First-principles data

Calculations on WMo2ReS8 [Imm2] (+2.4% biaxial strain in the (010) plane) with PBE+D3(BJ) yield an energy difference ΔE with respect to the unstrained lattice of 13.02 meV/atom and a ⟨σ∥⟩ (tension positive) of 4.915 GPa.
Calculations on tetragonal ordered Hf0.5Ti0.5S2 [P-4m2] with hybrid DFT (HSE06) yield a calculated smallest valence-to-conduction band gap at the same k-point of 1.134 eV.
With GFN1-xTB (tight binding), we obtain for B3 aluminum phosphide (remark: without LO-TO splitting) a highest Γ-point phonon frequency of 369 cm^-1. Measurements on AlP (F-43m) find a zone-centre TO phonon of 54.5 meV (zincblende).
Calculations on monoclinic PtPdNi2Si4 [Pm] (+0.75% uniaxial strain along [010]) with PET-MAD-S 1.6 (machine-learned potential) yield a V/N of 13.5 Å3/atom.
Calculations on cubic perovskite CaMoO3 [Pm-3m] with DFT (r2SCAN) yield a V/N of 12.2 Å3/atom. Measurements on CaMoO3 (Pnma) find a volume of 11.84 Å³/atom (diffraction).
With DFT (LDA), we obtain for rhombohedral PdCoOSe [R3m] a D(E) averaged from about 0.2 eV below to about 0.2 eV above EF of 0.702 states/eV per atom and an average vF of 2.009 10⁵ m/s.
Calculations on monoclinic YPd3N2I2 [Cc] with DFT (r2SCAN) (remark: doubtful: it includes the strain energy of another functional's geometry) yield a heat of formation of -0.26 eV per atom.
Calculations on Bi2RuFeO6 [R3] (+3% biaxial strain in the (0001) plane, other dimensions held) with DFT-PBEsol (remark: doubtful) yield a spin polarization ratio near the Fermi energy of 22.36 % and an energy difference ΔE with respect to the unstrained lattice of 24.38 meV/atom.
Calculations on cubic strontium titanate (+2% uniaxial strain along [001]) with optB88-vdW (remark: without LO-TO splitting) yield a highest Γ-point phonon frequency of 530 cm^-1. Experimentally, unstrained SrTiO3 (cubic perovskite, Pm-3m) has a highest zone-centre phonon of 546.1 cm⁻¹ (single crystal, 300 K, FTIR reflectivity).
Calculations on monoclinic ordered Ge1.5Si1.5N4 [Pm] with DFT-PBE yield a calculated smallest valence-to-conduction band gap at the same k-point of 3.147 eV.
With EAM (force field), we obtain for trigonal FeCo4Ni [P3m1] (+1% biaxial strain in the (0001) plane, other dimensions held) an energy difference ΔE with respect to the unstrained lattice of 2.692 meV/atom and a ⟨σ∥⟩ (tension positive) of 3.752 GPa.
Calculations on a 2D sheet of ordered AlSe0.5S0.5 with PET-OMat-S (machine-learned potential) (remark: without LO-TO splitting) yield a highest Γ-point phonon frequency of 457 cm^-1.
With DFT-PBEsol, we obtain for wurtzite InN [P63mc] (+3% biaxial strain in the (0001) plane, other dimensions held) an average distance from each atom to its closest neighbor of 2.198 Å, a shortest N nearest-neighbour distance of 2.198 Å and a longest N–neighbour distance in the first coordination sphere of 2.205 Å.
With MACE-MPA-0 (machine-learned potential), we obtain for tetragonal Ba2SnTiO6 [P4/mmm] (started as P4/mmm) a heat of formation of -2.77 eV per atom.
With DFT-PBE, we obtain for a 2D sheet of PdPtSe2S2 a calculated Eg of 1.15 eV.
Calculations on a 2D sheet of In3Al2GaSe6 (+2.25% biaxial strain in its plane) with PBE0@PBE (remark: doubtful) yield an ionization energy of 6.90 eV.